Calculated properties

- Cd4SSe2Te (space group P2/m): hybrid DFT (HSE06) theoretical E_gap 0.00 eV
- HfZrO4 (space group P-4m2), m/n superlattice, m = 1, n = 1: DFT-PBEsol (remark: doubtful: two programs disagree under PBEsol) static dielectric constant ε0 62.1; vs expt.: Hf0.5Zr0.5O2 (orthorhombic Pca2_1 (ferroelectric), Pca21): static permittivity = 32 (film, 10 nm, 300 K, capacitance-electric field measurement)
- HgZn3STe3 (space group P3m1), (10-10) in-plane biaxial strain of +1.6%: MACE-MPA-0 (machine-learned potential) lowest ω_opt(Γ) (< 0 if imaginary) 25.52 1/cm
- Rh2ZnMg (space group P4/mmm): hybrid DFT (HSE06) elastic stiffness c13 113.3 GPa, elastic stiffness c33 223.8 GPa, elastic stiffness c44 92.69 GPa, Poisson's ratio (Hill) 0.285, polycrystalline longitudinal elastic wave velocity vl 5.369 km s⁻¹, transverse sound velocity vt of the polycrystalline aggregate 2.942 km s⁻¹
- β-InSe: r²SCAN+D3(BJ) mean atomic volume 29.7 Å³/atom
- alpha-Ti (space group P6_3/mmc), (10-10) in-plane biaxial strain of -1.2%: LDA (VWN) density of states N(E) averaged over approximately EF ± 0.2 eV 1.220 states/eV per atom, ⟨vF⟩ 2.559 10⁵ m/s
- α-B, under biaxial strain of +2.4% in the (0001) plane, other dimensions fixed: r²SCAN+D4 ΔE vs. the undeformed cell 14.10 meV per atom, mean in-plane normal stress in the tension-positive convention 12.35 GPa
- cotunnite (PbCl2) (space group Pnma), under 4 GPa pressure: DFT-PBEsol Debye temperature from elastic constants 186.0 K; vs expt.: PbCl2 (orthorhombic, Pnma) at ambient pressure: Debye temperature = 148.7 K (single crystal, 298 K, from elastic constants, isotropic Hill average from single-crystal elastic constants, Brillouin scattering)
- CuAlS2 (space group P6_3/mmc): DFT (LDA) (remark: without LO-TO splitting) highest-frequency Γ mode without LO–TO splitting 508 1/cm; vs expt.: CuAlS2 (I-42d): highest zone-centre phonon = 446 cm⁻¹ (single crystal, 300 K, Raman scattering)
- AlBAs2 (space group R3m): DFT (r2SCAN) unit cell dimension a 3.695 Å, cell parameter along the c axis 18.57 Å, calculated density 4.257 g cm⁻³, ⟨dNN⟩ 2.185 Å, shortest As–neighbor distance in the first coordination shell 2.077 Å, first-shell As bond distance (max.) 2.461 Å
- FeInAl2 (space group I4/mmm): DFT (r2SCAN) (remark: doubtful) mean atomic volume 16.3 Å³/atom
- Al2SSe2 (space group Cm): DFT-PBEsol (remark: doubtful) static dielectric constant ε0 8.9